First-principles data

AM05 predicts that Ge13SiC2 (Cm) (-3% uniaxial strain along [001], other dimensions held) has a calculated bandgap of 0.0 eV.
optB88-vdW predicts that Pb₂CaS₃ (I4/mmm) has a volume of 26 Å³ per atom.
HSE06 gives Bi₂CuK₅ (R3̄m) a volume of 38 Å³ per atom.
r2SCAN gives Sr2CdAsSb (Cmc21) a directional harmonic mean hole mass ⟨1/mh*⟩⁻¹ of 0.368 mₑ.
r2SCAN gives ZrV₂MgO₆ (R3) (ferromagnetic (101̄0) planes stacked antiferromagnetically) a magnetization M of 0.0 μB/atom.
PBEsol gives Au₄Pd₃Hf₂ (C2/m) a Debye temperature from elastic constants of 259.3 K.
r2SCAN+rVV10+SOC gives Si₅H₁₀N₂Te₂ (C2/c) (under 6 GPa) an electron effective mass m* of 0.87 mₑ.
DD-PBE0 predicts that BaHTeI (P6₃mc) has a calculated direct gap Eg,dir of 4.107 eV.
HSE06 gives CaGe2O5 (P-1) (-2.25% biaxial strain in the (001) plane, other dimensions held) a calculated bandgap of 5.0 eV.
r2SCAN+SOC gives Ag2Sn (Cmcm) a volume of 20 Å³ per atom.
HSE06 gives FeTaScGe₂ (C2/m) a calculated bandgap of 0.0 eV.
TASK predicts that SrHfSe₃ (strontium hafnium selenide) (Amm2) (remark: doubtful) has a directional harmonic mean hole mass ⟨1/mh*⟩⁻¹ of 0.623 mₑ.
PBEsol gives MgAl (C2/m) (remark: doubtful) a Fermi velocity averaged over the Fermi surface of 10.31 10⁵ m/s.
r2SCAN gives WRuO₅ (C2/c) (remark: doubtful: it includes the strain energy of another functional's geometry) a heat of formation of -1.5 eV per atom.
HSE06 predicts that CuCo₃Se₄S₄ (C2/m) has a mean density of states in a window of roughly ±0.4 eV centred on EF of 0.250 states/eV per atom.
r2SCAN gives Pd5Sn (C2/m) a heat of formation of -0.4 eV per atom.
CAM-B3LYP predicts that Be₄Cd₂Se₃Te₃ (P3m1) (biaxially strained by +2.4% in the (0001) plane, cell otherwise fixed) has a calculated bandgap of 4.0 eV.
PBE0 gives C26H34N4 (P-1) a calculated direct gap Eg,dir of 3.147 eV.
PBEsol predicts that Al₃In₂P₅ (R3m) ((0001) biaxial strain, ε = -2%) has an electron effective mass m* of 0.34 mₑ.
HSE06 predicts that PdCo₂La₆ (P3̄1c) has a calculated bandgap of 0.0 eV.
TM gives TaCa₂O₄ (I4/mmm) a heat of formation of -2.9 eV per atom.
PBEsol gives Ni₃Ru₇ (C2/m) a lowest Γ-point phonon frequency excluding acoustic modes (imaginary reported as negative) of 106.5 1/cm.
TASK gives N (P63/mmc) (-1% biaxial strain in the (0001) plane) (remark: doubtful) a directional harmonic mean hole mass ⟨1/mh*⟩⁻¹ of 3.555 mₑ.
PET-OMat-S (machine-learned potential) predicts that Al₃Pt₂Nb (P4/mmm) has a B0 of 164 GPa.
PBEsol gives Heusler SnRu₂Zr a mean density of states in a window of roughly ±0.2 eV centred on EF of 0.117 states/eV per atom, a Hill-averaged shear modulus GH of 110.0 GPa, a VRH-averaged elastic modulus E of 281.5 GPa, an elastic stiffness coefficient c11 of 359.0 GPa, an elastic stiffness coefficient c12 of 140.4 GPa and an elastic stiffness coefficient c44 of 110.4 GPa.
vdW-DF-cx predicts that ZrHf₃C₂S₂ (P3̄m1) (remark: doubtful: it includes the strain energy of another functional's geometry) has a total-energy difference E − E(ordered P3m1) of -0.026 meV per atom.
r2SCAN+D3(BJ) gives RhSeSO₈ (Cm) (under 2 GPa) a calculated bandgap of 0.0 eV.
r2SCAN predicts that Sn₇Ni₂La₃ (Cmmm) (uniaxial strain ε = -2.4% along [010]) has an a-axis lattice constant of 4.649 Å, a lattice parameter b of 27.11 Å, a cell length c of 4.665 Å, a ρ_calc of 7.710 g/cm3, an average nearest-neighbor distance ⟨dNN⟩ of 2.790 Å and a shortest La–neighbor distance in the first coordination shell of 3.293 Å.
Measurements on LaRbS2 (R-3m) find a volume of 30.54 Å³/atom (293 K, diffraction). PET-OMAD-S (machine-learned potential) gives LaRbS₂ (R3̄m) a volume of 30 Å³ per atom.
r2SCAN gives InScY₆N₈ (C2/m) a volume of 14 Å³ per atom.
LDA predicts that SnHgSeTe (P3m1) has a volume of 31 Å³ per atom.
PBEsol gives AlGaB₂P₄ (P3m1) a volume of 16 Å³ per atom.